{"formula": "Mg2ScSn intermetallic", "sg": "P4/mmm", "case": "-1.2% (001) biaxial strain", "xc": "GGA-PBEsol", "min. optical phonon freq. at Γ (imag. as negative) [cm⁻¹]": 143.4}
{"formula": "hafnium monosilicide", "sg": "Cmcm", "xc": "r²SCAN", "electronic density of states near the Fermi level (within about 0.2 eV) [states/eV per atom]": 0.245, "mean Fermi speed [10⁵ m/s]": 5.536, "Voigt–Reuss–Hill shear modulus [GPa]": 100.2, "Young's modulus E in the Hill approximation [GPa]": 249.6, "Poisson's ratio (Voigt–Reuss–Hill average)": 0.245, "polycrystalline longitudinal sound velocity [km s⁻¹]": 5.396}
{"formula": "titanium vanadium carbide (Ti2V2C3)", "sg": "I4/mmm", "xc": "HSE", "electronic density of states near the Fermi level (within about 0.2 eV) [states/eV per atom]": 0.458}
{"formula": "MgB2SeS3", "sg": "Cm", "xc": "r²SCAN", "electron effective mass m* [mₑ]": 0.59}
{"formula": "magnesium arsenide (MgAs2)", "sg": "I4_122", "xc": "HSE", "calculated electronic band gap [eV]": 1.52}
{"formula": "LT-zirconium(IV) molybdate", "case": "uniaxial strain ∥ [010]: +1%", "experiment": "unstrained ZrMo2O8 (Pmn21): volume 17.87 Å³/atom (diffraction)", "xc": "GGA-PBEsol", "volume per atom [Å3/atom]": 18.1}
{"formula": "rhombohedral tetraaluminium tricarbide", "case": "uniaxial strain ∥ [11-20]: +1%", "xc": "PBEsol on HSE06 bands + SOC", "μ_n (directional avg., T = 300 K) [cm2/V·s]": 218.8, "μ_n (∥ stress, 300 K) [cm2/V·s]": 445.0, "average electron mobility perpendicular to the stress at 300 K [cm2/V·s]": 105.7, "directionally averaged hole mobility at 300 K [cm2/V·s]": 45.75, "μ_h along the stress axis at 300 K [cm2/V·s]": 28.20, "average μ_h normal to the stress axis at 300 K [cm2/V·s]": 54.52}
{"formula": "rock-salt BaSe", "sg": "Fm-3m", "experiment": "volume 35.94 Å³/atom (diffraction)", "xc": "optB88-vdW", "volume per atom [Å3/atom]": 36.6}
{"formula": "AgCo2Al3", "sg": "P4/mmm", "xc": "MS-PBEl", "volume per atom [Å3/atom]": 12.9}
{"formula": "TaNbPd2 intermetallic", "sg": "P4mm", "xc": "r²SCAN", "remark": "without LO-TO splitting", "highest-frequency Γ mode without LO–TO splitting [cm⁻¹]": 218}
{"formula": "MgCd4Te5", "sg": "I-4", "xc": "r2SCAN+D4", "calculated smallest valence-to-conduction band gap at the same k-point [eV]": 1.584}
{"formula": "MgHfAg4 intermetallic", "sg": "Cmmm", "case": "under 1.5 GPa", "xc": "r2SCAN+SOC", "volume per atom [Å3/atom]": 17.7}
{"formula": "CrMoPt4 intermetallic", "sg": "P4/mmm", "xc": "GGA-PBEsol", "volume per atom [Å3/atom]": 14.3}
{"formula": "HfTiB4", "sg": "P6/mmm", "xc": "PBEsol+DMFT", "maximum PM-phase persistent d-shell moment [Bohr magnetons]": 0.047, "largest unscreened (instantaneous) d-shell local moment [Bohr magnetons]": 1.550, "quasiparticle mass renormalisation": 1.055}
{"formula": "lanthanum ruthenium zinc carbide (LaRu2Zn2C)", "sg": "P4/mmm", "xc": "PBEsol+DMFT", "maximum PM-phase persistent d-shell moment [Bohr magnetons]": 0.083, "largest unscreened (instantaneous) d-shell local moment [Bohr magnetons]": 1.469, "quasiparticle mass renormalisation": 1.085}
{"formula": "In2GaTeSe2", "sg": "P3m1", "xc": "r2SCAN+D3(BJ)", "min. optical phonon freq. at Γ (imag. as negative) [cm⁻¹]": 13.67}
{"formula": "SnHg3SeTe3", "sg": "R3m", "xc": "PET-OMAD-S (machine-learned potential)", "volume per atom [Å3/atom]": 26.7}
{"formula": "Ga2AlSb2As", "sg": "Imm2", "xc": "HSE", "calculated smallest valence-to-conduction band gap at the same k-point [eV]": 1.297, "directionally averaged hole effective mass (harmonic mean) [mₑ]": 0.147}
{"formula": "TiV2CN2", "sg": "P3m1", "case": "lattice parameters set to TiW2CN2 values", "xc": "BEEF-vdW", "remark": "doubtful: the cells may be in different spin or electronic states, so their differences needn't come from the stated change", "electronic density of states near the Fermi level (within about 0.2 eV) [states/eV per atom]": 0.631}
{"formula": "scandium indium gallium oxide (Sc2InGaO6)", "sg": "P-3m1", "xc": "r²SCAN", "ΔE_f [eV atom⁻¹]": -2.73}
{"formula": "aluminum gallium nitride (Al4GaN5)", "sg": "Immm", "xc": "HSE", "calculated electronic band gap [eV]": 4.61}
{"formula": "rubidium mercury phosphide (Rb4HgP2)", "sg": "R-3m", "xc": "HSE", "Debye characteristic temperature from elastic data [K]": 140.5}
{"formula": "MnReAl10 intermetallic", "sg": "Imm2", "xc": "PBEsol+DMFT", "maximum PM-phase persistent d-shell moment [Bohr magnetons]": 0.359, "largest unscreened (instantaneous) d-shell local moment [Bohr magnetons]": 2.002, "quasiparticle mass renormalisation": 1.186}
{"formula": "Sn2TiS5Se", "sg": "Cm", "xc": "r2SCAN+rVV10", "remark": "without LO-TO splitting", "highest-frequency Γ mode without LO–TO splitting [cm⁻¹]": 352}
{"formula": "BaPO3", "sg": "R3m", "xc": "HSE", "calculated smallest valence-to-conduction band gap at the same k-point [eV]": 2.319}
{"formula": "SrCaLa2Rh intermetallic", "sg": "P4/mmm", "xc": "SG4", "electronic density of states near the Fermi level (within about 0.2 eV) [states/eV per atom]": 1.011}
{"formula": "RbK3I4Br2Cl2", "sg": "P1", "xc": "GGA-PBEsol", "D_calc [g/cm3]": 3.322, "mean distance to the closest neighbouring atom [angstrom]": 3.003, "unit-cell edge length a [angstrom]": 6.453, "b [angstrom]": 6.458, "unit cell dimension c [angstrom]": 11.53, "average distance from Rb to its 5 nearest neighbors [angstrom]": 3.302}
{"formula": "BaHOCl", "sg": "P6_3mc", "case": "lattice parameters set to BaHOBr values", "xc": "HSE06+BSE", "binding energy of the first direct exciton [eV]": 0.982, "E_X (lowest bright state) [eV]": 5.341, "RI at 589 nm (incl. excitons)": 1.767}
{"formula": "CdZnGe2P4", "sg": "I-4", "xc": "r²SCAN", "volume per atom [Å3/atom]": 21.2}
{"formula": "cadmium mercury zinc selenide (Cd2HgZnSe4)", "sg": "Cm", "case": "-0.8% (001) biaxial strain", "xc": "Stillinger-Weber (force field)", "remark": "without LO-TO splitting", "highest-frequency Γ mode without LO–TO splitting [cm⁻¹]": 307}
{"formula": "indium gallium phosphide (InGa2P3)", "sg": "Cc", "xc": "r²SCAN", "ΔE_f [eV atom⁻¹]": -0.46}
{"formula": "gold(II) fluoride", "sg": "Cmce", "case": "uniaxial strain ∥ [001]: -2%", "xc": "HSE06+D3(BJ)", "calculated electronic band gap [eV]": 0.00}